formula, symmetry, case, method, remark, result, measured
rhombohedral PtN2O2, R-3m, biaxially strained by +3% in the (0001) plane, rev-vdW-DF2, -, volume 14.2 Å³/atom, -
Be2ZnCd3Te6, P1, -, r2SCAN, -, calculated band gap 1.94 eV, -
monoclinic ZrNbCN, P2_1/m, -, PBEsol, -, lowest optical phonon at the zone centre (negative if imaginary) 149.9 cm⁻¹; electron-phonon coupling constant λ 0.617; electrons' mean free path at 300 K 5.036 nm, -
tetragonal Zr2Au3, P4/nmm, -, PBEsol, -, formation energy -0.62 eV/atom, -
HfZrRuN3, P3m1, -, HSE06, -, density of states within about 0.2 eV of the Fermi level 0.276 states/eV per atom, -
cubic Sr2Ge (distrontium germanide), Fm-3m, -, WC, -, volume 36.4 Å³/atom, Sr2Ge (Pnma): volume = 33.67 Å³/atom (diffraction)
EuGe2-type barium disilicide, -, -, HSE06, without LO-TO splitting, highest zone-center phonon 412 cm-1, "BaSi2 (orthorhombic, Pnma): highest zone-centre phonon = 486 cm⁻¹ (film, Raman microscopy)"
double perovskite Ba2InSbO6, -, -, SevenNet-0 (machine-learned potential), -, lowest optical phonon at the zone centre (negative if imaginary) 21.29 cm⁻¹, -
orthorhombic GaAlAsSb, Pmc2_1, -, PET-OMAD-S (machine-learned potential), -, shear modulus (Hill average) 30.28 GPa; Young's modulus (Hill average) 76.88 GPa; Poisson's ratio (Hill average) 0.270; Vickers hardness (empirical estimate) 4.572 GPa; longitudinal speed of sound in a polycrystal 4.502 km/s; transverse speed of sound in a polycrystal 2.528 km/s, -
InGaSSe2, Cc, -, HSE06, -, calculated band gap 2.09 eV, -
trigonal KRb3SeSO6, P3m1, -, r2SCAN+D3(BJ), -, mean electronic relative permittivity 2.507; long-wavelength refractive index (mean over directions) 1.583; birefringence (extraordinary less ordinary index) -0.039, -
Cd2Hg2SeTe3, P3m1, -, PBEsol, -, volume 32.9 Å³/atom, -